Formula & Space group & System & experiment & Method & Remark & Result \\
\hline
CdHgSSe & R3m & (11-20) surface, 6.4 Å film & - & PBEsol & - & electron affinity χ 4.46 eV \\
SSeW & P3m1 & P incorporated on the S sublattice (site 3 of 4), substituted fraction x = 1/12 & SSeW (P3m1): optical gap = 1.89 eV (film, 1 layer, 4 K, reflectance contrast and photoluminescence) & PBE+D3(BJ) & - & calculated widest band gap in the vicinity of the Fermi level 0.316 eV; calculated energy gap between occupied and unoccupied states 0.000 eV \\
CoFeMnPt & P4mm & (110) surface plane, 6.0 Å thin film & - & PBEsol & - & work function Φ 4.93 eV \\
ordered Ta$_{3}$Ge$_{0.5}$Si$_{0.5}$ & Pm$\bar{3}$ & Al incorporated on the Si sublattice, substituted fraction x = 1/4 & - & r2SCAN & - & substitutional energy 0.45 eV \\
Bi$_{2}$K & Fd$\bar{3}$m & neutral vacancy on the Bi sublattice, supercell of 24 atoms, under bismuth-rich conditions & - & PET-OMat-S (machine-learned potential) & - & E$_{form}$ 0.49 eV \\
MoSe$_{2}$Te$_{4}$W$_{2}$ & - & 2D sheet & - & HSE06@PBE & - & calculated E$_{gap}$ 1.55 eV \\
rock-salt silver(I) chloride & Fm$\bar{3}$m & (001) surface plane, 5.4 Å thin film & AgCl (Fm-3m): electron affinity = 3 eV & r2SCAN & - & electron affinity χ 4.04 eV \\
HfN$_{3}$Zr$_{2}$ & I4/mmm & C incorporated on the N sublattice (next to 4 Hf and 2 Zr), C doping level: 16.7% & - & LDA & - & electronic density of states near the Fermi level (within about 0.4 eV) 0.293 states/eV per atom \\
BiSbSe2Te & P2/m & - & - & PBE+D3(BJ) & - & V/N 29.0 Å3/atom \\
InGaAl2O6 & Pm & - & - & PBEsol & - & average distance between In and its 4 nearest neighbours 2.050 Å \\
lanthanum yttrium oxide (LaYO$_{3}$) & P2$_{1}$/m & (010) surface plane, 3.8 Å thin film & - & r2SCAN & - & electron affinity χ 1.12 eV \\
ordered GaP$_{0.5}$As$_{0.5}$ & Pmn2$_{1}$ & - & - & GFN1-xTB (tight binding) & - & θ$_{D}$ from elastic constants 317.8 K \\
t-hafnium dioxide & - & (100) surface plane, 14.1 Å thin film & HfO2 (phase not stated): electron affinity = 2.5 eV & HSE06@PBE & - & electron affinity χ 1.46 eV \\
ordered Ga$_{0.8}$Al$_{0.2}$As & Imm2 & (100) surface plane, 8.1 Å thin film & - & PBEsol & - & average distance from each atom to its closest neighbor 2.446 Å; film thickness measured between the outermost atomic centers 6.570 Å; minimum atomic pair distance r$_{min}$ 2.430 Å \\
BeCd$_{4}$Se$_{2}$Te$_{3}$ & Cm & (010) surface plane, 6.5 Å thin film & - & HSE06@PBE & - & electron affinity χ 3.63 eV \\
ordered Si$_{1.5}$Sn$_{0.5}$C & Cmc2$_{1}$ & - & - & optB88-vdW & - & calculated E$_{gap}$ 0.00 eV \\
CMo$_{2}$N$_{3}$TaW & P3m1 & - & - & PBE & - & formation energy per atom -0.43 eV atom⁻¹ \\
AlInO$_{3}$ & R32 & - & - & PBE+D3(BJ) & - & V/N 10.7 Å3/atom \\
Ti2HfCN2 & P3m1 & - & - & r2SCAN & - & electronic density of states near the Fermi level (within about 0.4 eV) 0.348 states/eV per atom \\
Mo$_{2}$S$_{8}$VW & Imm2 & neutral vacancy on the S sublattice (site 2 of 4), 24-atom supercell & - & r2SCAN+D3(BJ)-ATM & - & electronic density of states near the Fermi level (within about 0.4 eV) 0.172 states/eV per atom; spin polarization P close to the Fermi level -6.99 %; total spin magnetic moment of the cell 1.609 Bohr magnetons; maximum local spin moment 0.591 Bohr magnetons \\
CoHfNiSi$_{2}$ & I$\bar{4}$m2 & (100) surface plane, 5.5 Å thin film & - & PBE & doubtful: it includes the strain energy of another functional's geometry & surface energy γ 2.32 J m⁻² \\
yttrium monochloride (YCl) & R$\bar{3}$m & 2D sheet, layer count 2 & - & PBE+D3(BJ) & - & work function Φ 4.77 eV \\
rhombohedral antimony & - & - & volume = 30.20 Å³/atom (diffraction) & PBE & - & V/N 31.9 Å3/atom \\
C$_{3}$GeSi$_{4}$ & I$\bar{4}$2m & N incorporated on the C sublattice (site 1 of 2), substituted fraction x = 1/12 & - & PBE & doubtful & substitutional energy -0.32 eV \\